{"formula": "orthorhombic Pb2Sb2O7 (lead antimonate)", "sg": "Imma", "xc": "DFT (PBEsol)", "effective mass of electrons [m_0]": 0.81}
{"formula": "ZrPd2", "sg": "Fmmm", "xc": "DFT (r2SCAN)", "volume [Å³/atom]": 17.2}
{"formula": "trigonal YLaAl2Si2", "sg": "P-3m1", "xc": "DFT (r2SCAN)", "density of electronic states g(E) within roughly 0.2 eV on either side of the Fermi level [states/eV per atom]": 0.245, "directionally averaged bare plasma frequency [eV]": 2.741, "unscreened plasma frequency along c [eV]": 2.336, "orientationally averaged ρλ figure of merit [10⁻¹⁶ Ω m²]": 36.66, "resistivity–mean free path product in the basal plane [10⁻¹⁶ Ω m²]": 32.76, "ρ × λ parallel to the c axis [10⁻¹⁶ Ω m²]": 48.15}
{"formula": "monoclinic AlInGaBAs4", "sg": "Pm", "xc": "DFT (PBEsol)", "ΔHf [eV atom⁻¹]": -0.10}
{"formula": "tetragonal NiAl5", "sg": "I4/mcm", "xc": "SevenNet-l3i5 (machine-learned potential)", "volume [Å³/atom]": 15.7}
{"formula": "arsenopyrite-type FeAsTe", "case": "-3% uniaxial strain along [010]", "xc": "DFT (PBEsol)", "lowest ω_opt(Γ) (< 0 if imaginary) [1/cm]": 100.6}
{"formula": "tetragonal NaIn3P2Te2", "sg": "P-4m2", "xc": "GAM", "lowest ω_opt(Γ) (< 0 if imaginary) [1/cm]": 25.28}
{"formula": "NiAs-type titanium monoselenide", "sg": "P6_3/mmc", "case": "+1% biaxial strain in the (11-20) plane", "xc": "PET-MAD-S 1.6 (machine-learned potential)", "volume [Å³/atom]": 17.5, "measured": "unstrained TiSe (P63/mmc): volume 17.06 Å³/atom (diffraction)"}